* ScPdNS in #123, fixed ScNiNS cell: DFT (PBEsol) reflectance at 589 nm 53.37 %, real part of the complex refractive index at 589 nm 1.468, optical constant k at λ = 589 nm 2.550, real part of the complex refractive index at 193 nm 2.183, optical constant k at λ = 193 nm 1.457
* Co3GaC in Pm-3m: hybrid DFT (HSE06) (remark: without LO-TO splitting) highest optical phonon frequency at Γ 617 cm-1
* ordered VW₀.₅Mo₀.₅S₄ in #44: DFT-LDA (remark: doubtful) enthalpy of formation -1.25 eV atom⁻¹
* ordered Ga₀.₅Al₀.₅P in #115, under 2 GPa pressure: DFT (r2SCAN) CBM effective mass 0.40 m0
* Ga₂Al₄N₃P₃ in #156: PET-MAD-S 1.6 (machine-learned potential) enthalpy of formation -0.72 eV atom⁻¹
* Bi₃InS₆ in #160, under 1 GPa pressure: r2SCAN+D3(BJ) lattice parameter along the a axis 3.941 Å, lattice parameter c 54.51 Å, density 6.349 g/cm³, average nearest-neighbour interatomic distance 2.708 Å, shortest In nearest-neighbour distance 2.547 Å, d_max from In to its first coordination shell 2.831 Å
* Pb₃ZnS₄ in #123, fixed Pb₃CdS₄ cell: DFT (PBEsol) calculated smallest valence-to-conduction band gap at the same k-point 0.219 eV
* NbRu2Zn in Fm-3m: RPA@r2SCAN (remark: doubtful: it includes the strain energy of another functional's geometry) enthalpy of formation -0.29 eV atom⁻¹
* C28H30O2S2 in P-1, at 1.5 GPa: rVV10 (remark: doubtful: the cell isn't fully relaxed) cell volume per atom 8.5 Å³/atom; vs lab value: C28H30O2S2 (P-1) at ambient pressure: volume = 9.95 Å³/atom (293 K, diffraction)
* Cs₂AuBi in #63, -1.5% (100) biaxial strain: DFT (PBEsol) (remark: doubtful) CBM effective mass 0.68 m0
* Sn3TeSe5 in R3: LAK calculated energy band gap 0.83 eV
* AsS2 in P63/mmc: DFT-LDA density of electronic states g(E) within roughly 0.2 eV on either side of the Fermi level 0.486 states/eV per atom, structural energy difference relative to the C2/m form 305.4 meV atom⁻¹
* TiCr₂S₆ in #12: r2SCAN+rVV10 density of electronic states g(E) within roughly 0.2 eV on either side of the Fermi level 0.397 states/eV per atom, spin polarization near the Fermi level 52.56 %, maximum local spin moment 2.531 μ_B
* Sc₆S₂OSe₆ in #44: hybrid DFT (HSE06) enthalpy of formation -1.86 eV atom⁻¹
* Cd2Hg2ZnSe5 in I-4m2, -2% uniaxial strain along [001]: DFT (r2SCAN) strain energy 0.955 meV atom⁻¹, uniaxial stress (+ tensile, − compressive) -0.498 GPa
* ordered Hf₀.₅Zr₀.₅B₂ in #191, -1% (101̄0) biaxial strain: PET-OMat-S (machine-learned potential) cell volume per atom 9.9 Å³/atom
* ThBi in #166: DFT (PBEsol) density of electronic states g(E) within roughly 0.2 eV on either side of the Fermi level 1.062 states/eV per atom, mean magnitude of the group velocity on the Fermi surface 5.464 10⁵ m/s
* LaY2O4 in Cmcm, +1.5% biaxial strain in the (001) plane: DFT (PBEsol) cell volume per atom 14.7 Å³/atom
* BaRuGa₆ in #123: SG4 density of electronic states g(E) within roughly 0.2 eV on either side of the Fermi level 0.433 states/eV per atom
* TiCo₂Sn in #123, (001) biaxial strain, ε_∥ = +1%, ε_⊥ = 0: DFT (r2SCAN) magnetic moment per atom 0.51 μB per atom; vs lab value: unstrained TiCo2Sn (Fm-3m): saturation moment per atom = 0.5 μB (low temperature compared to Tc, SQUID magnetometry)
* Co₃Pt₂ in #164: EAM (force field) Voigt–Reuss–Hill shear modulus 62.59 GPa, Young's modulus (Voigt–Reuss–Hill average) 171.3 GPa, elastic stiffness coefficient c11 299.2 GPa, elastic stiffness coefficient c12 190.3 GPa, elastic stiffness coefficient c13 164.0 GPa, elastic stiffness coefficient c33 322.5 GPa
* ordered Hf₀.₂₅Zr₀.₇₅P in #156: vdW-DF (remark: doubtful: it includes the strain energy of another functional's geometry) ΔE relative to the P3̄m1 configuration -1.283 meV atom⁻¹
* Hf₂AgAs₄ in #115: DFT (PBEsol) cell volume per atom 19.0 Å³/atom
* Au₂Al₃Zn in #224: DFT (r2SCAN) enthalpy of formation -0.39 eV atom⁻¹
* Li₂MnSiSe₄ in #121, +0.75% (001) biaxial strain: DFT (PBEsol) cell volume per atom 22.7 Å³/atom
* Si₂HCl₅ in #14, +2.4% uniaxial strain parallel to [001]: r2SCAN+D3(BJ) (remark: doubtful) CBM effective mass 2.24 m0
* Cu6PbWS8 in F-43m, on the lattice of Cu6PbWSe8: DFT (r2SCAN) average nearest-neighbour interatomic distance 2.353 Å, average nearest-neighbor distance at the 4-coordinate S site 2.415 Å
* B2 CoAl in #221: M06-SX calculated energy band gap 0.00 eV; vs lab value: band gap = 0 eV (metallic, no gap)
* SrCuSe₂ in #63, -1.2% (001) biaxial strain: hybrid DFT (HSE06) density of electronic states g(E) within roughly 0.2 eV on either side of the Fermi level 0.089 states/eV per atom
* TaV₂Si₆ in #21, +3% (001) biaxial strain: r2SCAN+rVV10 density of electronic states g(E) within roughly 0.2 eV on either side of the Fermi level 0.414 states/eV per atom
* PbHf5C3Ge3 in P3m1: DFT (r2SCAN) density of electronic states g(E) within roughly 0.4 eV on either side of the Fermi level 0.498 states/eV per atom
* ordered SrPdGe₀.₅Si₀.₅ in #99: vdW-DF2 reflectance at 589 nm 51.86 %, real part of the complex refractive index at 589 nm 1.592, optical constant k at λ = 589 nm 2.551, real part of the complex refractive index at 193 nm 1.395, optical constant k at λ = 193 nm 1.478